Simulation summary

Compound & Space group & System & experiment & Theory & Remark & Result \\
\hline
Ta3WC2N2 & Cm & +2.4% biaxial strain in the (100) plane, other dimensions held & - & DFT (PBEsol) & - & electronic DOS in a window of about ±0.2 eV centered on the Fermi energy 0.396 states/eV per atom; E$_{strained}$ − E$_{unstrained}$ 31.66 meV per atom; ⟨σ$_∥$⟩ (tension positive) 18.62 GPa \\
scandium & Im-3m & - & Sc (α, P63/mmc): Poisson's ratio 0.28 & DFT (r2SCAN) & - & C$_{44}$ 26.13 GPa; isotropic Poisson ratio (VRH) 0.384 \\
RbFeZr$_2$O$_6$ & Amm2 & - & - & DFT (r2SCAN) & not the ground state & net spin moment 0.5 μ_B/atom \\
Sn3Ge3Si4 & Imm2 & - & - & DFT (r2SCAN) & - & electronic DOS in a window of about ±0.2 eV centered on the Fermi energy 0.051 states/eV per atom \\
SbFeO$_3$ & P4mm & - & - & DFT (r2SCAN) & - & largest on-site spin moment 3.942 μ_B \\
HfTiO4 & I41/a & - & - & DFT (r2SCAN) & - & relative energy E$_{rel}$ (reference: P-4m2 structure) -117.0 meV per atom \\
rock-salt cadmium sulfide & - & - & CdS (P63mc): Young's modulus 45 GPa, Poisson's ratio 0.38; CdS (hexagonal, P63mc): shear modulus 15 GPa (293 K, polycrystal average from single-crystal data); CdS (hexagonal, class 6mm, P63mc): transverse speed of sound 1800 m/s (piezoelectrically stiffened shear mode v4D); CdS (hexagonal, point group 6mm, P63mc): longitudinal speed of sound 4500 m/s (single crystal, extensional mode) & MACE-MPA-0 (machine-learned potential) & - & G$_{VRH}$ 30.65 GPa; VRH-averaged elastic modulus E 80.40 GPa; energy relative to wurtzite 137.2 meV per atom; isotropic Poisson ratio (VRH) 0.312; polycrystalline longitudinal sound velocity 4.414 km s⁻¹; transverse acoustic velocity v$_T$ in polycrystalline form 2.309 km s⁻¹ \\
Cd$_2$ZnS$_2$Se & I-4m2 & (001) biaxial strain, ε = -0.5% & - & PET-OMat-S (machine-learned potential) & - & E$_{strained}$ − E$_{unstrained}$ 0.225 meV per atom; ⟨σ$_∥$⟩ (tension positive) -0.287 GPa \\
Mg2ScNbO6 & P4/mmm & - & - & DFT (r2SCAN) & - & volume 13 Å3/atom \\
tetragonal tungsten trioxide & P4/nmm & - & volume 13.83 Å³/atom (diffraction) & LAK & - & volume 14 Å3/atom \\
Hf2CoNi3Si4 & C222 & -1.5% biaxial strain in the (001) plane & - & DFT (PBE) & - & electronic DOS in a window of about ±0.2 eV centered on the Fermi energy 0.550 states/eV per atom; spin polarization around the Fermi energy 0.94 %; largest on-site spin moment 0.550 μ_B; E$_{strained}$ − E$_{unstrained}$ 6.518 meV per atom; ⟨σ$_∥$⟩ (tension positive) -4.940 GPa \\
AuInSeTe & R3m & +1.6% uniaxial strain parallel to [0001] & - & DFT (PBE) & - & volume 33 Å3/atom \\
Ba$_2$ZrSnO$_6$ & P4/mmm & - & - & RPBE & - & formation energy -2.7 eV atom⁻¹ \\
BiScSTe$_2$ & - & sheet & - & DFT (PBE) & doubtful & VBM depth below vacuum 4.8 eV \\
YPb3 & Pm-3m & - & - & vdW-DF-cx & without LO-TO splitting & maximum zone-center phonon frequency (no LO-TO splitting) 125 cm⁻¹ \\
tantalum nitride & P6$_3$/mmc & - & a = 3.048, c = 4.918 Å (diffraction); TaN (phase not stated): density 14.4 g/cm³ & DFT (r2SCAN) & - & unit-cell edge length a 2.907 angstrom; unit cell dimension c 5.901 angstrom; crystal density 14.99 g/cm^3; mean NN distance 2.235 angstrom; d$_{min}$(N–first shell) 2.235 angstrom; maximum distance from N to its first-shell neighbors 2.235 angstrom \\
Y$_2$Al$_5$BN$_8$ & P3m1 & pressure: 9 GPa & - & DFT (PBE) & - & volume 11 Å3/atom \\
Ga$_3$PAs$_2$ & I-4m2 & - & - & DFT (PBEsol) & - & volume 22 Å3/atom \\
TaNbMo2P4 & Pmm2 & - & - & DFT (r2SCAN) & - & volume 15 Å3/atom \\
rutile-type nickel fluoride & - & +1.6% uniaxial strain parallel to [110] & - & PBE+U & - & net spin moment 0.0 μ_B/atom \\
yttrium oxide & R-3c & - & Y2O3 (Ia-3): band gap 5.6 eV (approximate value) & DFT (LDA) & - & calculated VBM–CBM gap 4.4 eV \\
TiNb & Cmmm & - & - & PW91 & - & electronic DOS in a window of about ±0.4 eV centered on the Fermi energy 1.620 states/eV per atom \\
SnPbGeSiO$_8$ & P2 & - & - & MACE-MPA-0 (machine-learned potential) & - & volume 11 Å3/atom \\
zinc-blende AlAs & F-43m & +1.5% biaxial strain in the (001) plane & - & GFN1-xTB (tight binding) & - & E$_{strained}$ − E$_{unstrained}$ 2.182 meV per atom; ⟨σ$_∥$⟩ (tension positive) 1.049 GPa \\
MoReSe$_4$ & - & sheet, biaxial in-plane strain ε = +3% & - & WC & - & work function φ 4.3 eV \\
cubic rubidium cadmium fluoride & Pm-3m & - & - & PBE+D3(BJ) & - & volume 18 Å3/atom \\
Cu$_2$GaAlO$_4$ & C2/m & (001) biaxial strain, ε = -1.5% & unstrained CuAl0.5Ga0.5O2 (alloy, R-3m): band gap 2.84 eV (optical absorption) & PBE+D3(BJ) & - & calculated VBM–CBM gap 1.3 eV \\
Pt$_3$Zn$_3$AlSn & Amm2 & pressure: 12 GPa & - & DFT (PBE) & - & maximum distance from Pt to its first-shell neighbors 2.975 angstrom; change in cell volume -7.284 % \\
In$_6$Ga$_2$Se$_5$S$_3$ & Pm & (001) biaxial strain, ε = -1.6% & - & PET-OMat-S+D3(BJ) (machine-learned potential) & - & volume 26 Å3/atom \\
CdHgZn2S4 & P3m1 & on the lattice of MgHgZn2S4 & - & DFT (PBE) & - & mean NN distance 2.407 angstrom; ⟨d⟩ from the Cd site to its 4 NNs 2.504 angstrom \\
Li2MnCoAs2 & P-4m2 & - & - & DFT (PBE) & doubtful & unit-cell edge length a 3.808 angstrom; unit cell dimension c 6.227 angstrom; crystal density 5.106 g/cm^3; mean NN distance 2.493 angstrom; d$_{min}$(Li–first shell) 2.688 angstrom; maximum distance from Li to its first-shell neighbors 2.824 angstrom \\
InGaSeTe & P-6m2 & - & - & PBE+D3(BJ) & doubtful & G$_{VRH}$ 14.88 GPa; VRH-averaged elastic modulus E 37.83 GPa; C$_{11}$ 64.88 GPa; C$_{12}$ 19.64 GPa; C$_{13}$ 12.52 GPa; C$_{33}$ 38.95 GPa \\